Calculated properties

r2SCAN+rVV10 predicts that BN (space group P-6m2) (+1% biaxial strain in the (0001) plane) (remark: without LO-TO splitting) has a top zone-centre optical mode of 1312 cm-1. In experiments on unstrained BN (hexagonal, AA' stacking, P63/mmc), the highest zone-centre phonon is 1366 cm⁻¹ (Raman spectroscopy).

PET-OMAD-S (machine-learned potential) predicts that AsIn6P2Sb3 (space group Pmm2, #25) (remark: without LO-TO splitting) has a top zone-centre optical mode of 290 cm-1.